Er₃InC [Pm-3m], constrained to the Er₃InO lattice | hybrid DFT (HSE06) | theoretical electronic band gap: 0.00 eV
Sr₅MgO₆ [C2/m], +3% (100) biaxial strain, out-of-plane dimension fixed | MVS | theoretical electronic band gap: 4.06 eV
FeB-type TiSi [Pnma], +1% biaxial strain in the (001) plane | PBEsol+DMFT | theoretical electronic band gap: 0.00 eV; vs measured: unstrained TiSi (Pnma): band gap 0 eV (metallic, no gap)
V3RuN [Pm-3m] | HSE12s | theoretical electronic band gap: 0.00 eV
NbTiSi₂ [Pmn2₁] | rMS-RPBEl | theoretical electronic band gap: 0.00 eV
MgZrCo [Cmcm] | DFT (PBEsol) | theoretical electronic band gap: 0.00 eV
MgLaCu₂ [Fm-3m], (111) plane strained biaxially by +1.2% | DFT (r2SCAN) | theoretical electronic band gap: 0.00 eV
cristobalite-like GeSe₂ [I-42d] | GAM | theoretical electronic band gap: 1.72 eV; vs measured: GeSe2 (amorphous): optical gap 2.24 eV (298 K, approximate)
GeSb₂S₄ [R-3m] | hybrid DFT (HSE06) | theoretical electronic band gap: 0.78 eV
HfPbSe₃Te [P3m1] | HSE06+D3(BJ) | theoretical electronic band gap: 0.00 eV
BaSnBiTaO₆ [Cm] | DFT (PBEsol) | theoretical electronic band gap: 2.44 eV
Ca₄AsSbO [I4mm], (100) plane strained biaxially by -0.8% | GW (G0W0@PBE) | theoretical electronic band gap: 2.17 eV
Si2N2O [Cmc21], +3% biaxial strain in the (001) plane | B1WC | theoretical electronic band gap: 6.09 eV
Ba₂Al₃Si [P-6m2] | hybrid DFT (HSE06) | theoretical electronic band gap: 0.00 eV
ordered KGaSTe₀.₅Se₀.₅ [Pm] | hybrid DFT (HSE06) | theoretical electronic band gap: 1.89 eV
V₄NiPd [Cmmm], (001) plane strained biaxially by -1.5% | DFT (r2SCAN) | theoretical electronic band gap: 0.00 eV
rutile (TiO₂), +5.4% shear deformation between [110] and [001] | hybrid DFT (HSE06) | theoretical electronic band gap: 3.36 eV; vs measured: unstrained TiO2 (rutile, P42/mnm): band gap 3.05 eV
Cd₄Zn₂Se₅Te [Cm] | DFT (PBEsol) | theoretical electronic band gap: 0.57 eV
ordered Cd₀.₂₅Hg₀.₅Zn₀.₂₅Te [P-4m2], (110) plane strained biaxially by -1% | PBEsol+D3 (remark: doubtful: the gap is so narrow that the bands may be crossed or inverted) | theoretical electronic band gap: 0.11 eV
CsBrF₆ [R-3m], (11-20) plane strained biaxially by +2.25% | hybrid DFT (HSE06) | theoretical electronic band gap: 5.26 eV
LiZn2GaO4 [I-42m], on the lattice of LiZn2AlO4 | GW (G0W0@HSE06) | theoretical electronic band gap: 4.53 eV
Ba2EuCaMg2 [I4/mmm] | HISS (remark: not the ground state) | theoretical electronic band gap: 0.00 eV
AgAu₃Sn [Cm] | r2SCAN+rVV10 | theoretical electronic band gap: 0.00 eV
ordered Sn₀.₆Ge₀.₂Si₀.₂ [R3m] | HSEsol | theoretical electronic band gap: 0.00 eV